Cs-K-Au compound CsKAu [C2/m, no. 12] by r²SCAN => formation energy -0.24 eV atom⁻¹
tin monosulfide [P21/m, no. 11] by r2SCAN+rVV10 => formation energy -0.50 eV atom⁻¹; vs observed: SnS (Pnma): formation enthalpy -100 kJ/mol